First-principles data

Q: What does GGA-PBEsol give for ordered Cs0.5Na0.5PbBr3 in P4/mmm, tetragonal?
A: The lattice parameter along the a axis is 5.858 angstrom, the lattice parameter c is 11.73 angstrom, the volumetric mass density is 4.331 g/cm³ and the mean NN distance is 3.157 angstrom.

Q: What does GGA-PBE give for Zn2SiO4 in I-42d, tetragonal?
A: The lattice parameter along the a axis is 7.123 angstrom, the lattice parameter c is 6.518 angstrom, the volumetric mass density is 4.476 g/cm³, the mean NN distance is 1.751 angstrom, the minimum first-shell distance around O is 1.655 angstrom and the maximum distance from O to its first-shell neighbors is 1.655 angstrom.
Experiment gives Zn2SiO4 (I-42d) a = 7.007, c = 6.464 Å (diffraction structure refinement). Experiment gives Zn2SiO4 (willemite, R-3) a density of 4 g/cm³ (specific gravity).